crystal  space group  case  functional  atomic volume [Å³ per atom]  experiment
NiAs-type AsTi  -  -  PET-OMAD-S (machine-learned potential)  17  -
Se  No. 221  +3.6% (001) biaxial strain  MACE-MPA-0 (machine-learned potential)  24  unstrained Se (P21/c): volume 29.25 Å³/atom (150 K, diffraction)
CaO$_2$Sr  No. 187  -  MACE-MPA-0 (machine-learned potential)  16  -
CaTiO2I2  P4mm  at 2 GPa  PBE+D3(BJ)  20  -
WMoO6  Pmma  -  DFT (PBEsol)  14  -
Ge$_3$Ir$_4$Ni$_2$  No. 38  -  DFT (PBE)  14  -
Cd$_5$SeTe$_4$  No. 12  -  DFT (PBE)  28  -
L10 NiPt  P4/mmm  -  DFT (PBE)  13  -
CuOSY  No. 25  pressure: 20 GPa  DFT (PBE)  15  -
SrPt2As2  P4/nmm  -3% biaxial strain in the (001) plane  MACE-MPA-0 (machine-learned potential)  20  -
HfO$_8$Zr$_3$  No. 38  -1.5% (010) biaxial strain  PET-OMat-S (machine-learned potential)  11  -
Ba2WReO6  Fm-3m  -  DFT (PBEsol)  13  -
AlB$_3$N$_4$  No. 215  +1.5% [111] uniaxial strain  SevenNet-0 (machine-learned potential)  7  -
AlNi  No. 166  -  revPBE  13  AlNi (Pm-3m): volume 11.96 Å³/atom (diffraction)
As$_3$IZn$_2$  No. 15  -0.75% [010] uniaxial strain  PBE+D3  24  -
AlAsGa$_3$Sb$_3$  No. 160  -  DFT (PBE)  29  -
gamma-CMo  No. 187  -  DFT (PBE)  10  -
CGeO$_4$  No. 5  -  DFT-LDA  13  -
CSi$_7$  No. 215  -1.5% (001) biaxial strain  DFT (PBEsol)  17  -
SnSb  P63/mmc  -  PET-OMAD-S (machine-learned potential)  28  SnSb (Fm-3m): volume 28.79 Å³/atom (diffraction)
SSeZn$_2$  No. 156  -  Stillinger-Weber (force field)  21  -
Li2BiNbO6  P4/m  -  DFT (PBEsol)  12  -
GeNa$_2$S$_4$Sr  No. 121  -  DFT (PBEsol)  24  GeNa2S4Sr (R3c): volume 23.15 Å³/atom (296 K, diffraction)
Cs$_2$I$_6$InLi  No. 123  -  DFT (PBEsol)  41  -